First-principles data

C22H24S2 (P-1), at 2 GPa by HSE06+D3 -> calculated smallest direct gap 3.363 eV
half-Heusler GeNiTi by HSEsol -> calculated smallest direct gap 1.851 eV, hole mass (harmonic mean over directions) 0.730 m_e, shear modulus (Hill average) 99.68 GPa, Young's modulus (Hill average) 251.4 GPa, elastic constant C11 287.0 GPa, elastic constant C12 119.3 GPa
α-cristobalite SiO2 (P41212), +3% shear strain between [001] and [110] by DD-RSH-CAM -> calculated smallest direct gap 10.80 eV; vs observed: unstrained SiO2 (P42/mnm): optical gap = 8.75 eV (single crystal, 290 K, optical absorption threshold)
LaSe2Tl (R-3m) by optB88-vdW -> calculated smallest direct gap 2.052 eV
diindium trioxide (Cmc21), (001) in-plane biaxial strain of +3% by LDA -> calculated smallest direct gap 0.908 eV; vs observed: unstrained In2O3 (Ia-3): band gap = 2.6 eV
C8H12 (C2/c), at 4 GPa by HSE06+D3(BJ) -> calculated smallest direct gap 7.362 eV, hole mass (harmonic mean over directions) 4.222 m_e
BT2 (C2/m), pressurized to 8 GPa by SG4 -> calculated smallest direct gap 2.384 eV
Cd5Mg2Te7 (R3m), ε_biax = +2.25% in the (0001) plane, all other strains zero by r²SCAN -> calculated smallest direct gap 1.335 eV
Hg2Mg3S4Se (R3m) by HSE -> calculated smallest direct gap 1.510 eV
3R beta-CCuNS, ε_[11-20] = +0.8%, uniaxial by HSE -> calculated smallest direct gap 3.663 eV, hole mass (harmonic mean over directions) 0.697 m_e, energy relative to the unstrained cell 0.001 meV/atom, uniaxial stress, positive in tension 0.045 GPa; vs observed: CCuNS (rhombohedral beta-CCuNS, R3m): smallest direct gap = 3.84 eV (film, UV-vis absorption)
In3Ga5P6As2 (R3m) by HSE -> calculated smallest direct gap 1.103 eV
sodium monoxide (Fd-3m), (111) in-plane biaxial strain of +1% by r²SCAN0 -> calculated smallest direct gap 3.201 eV, energy relative to the unstrained cell 0.675 meV/atom, mean in-plane stress, positive in tension 0.224 GPa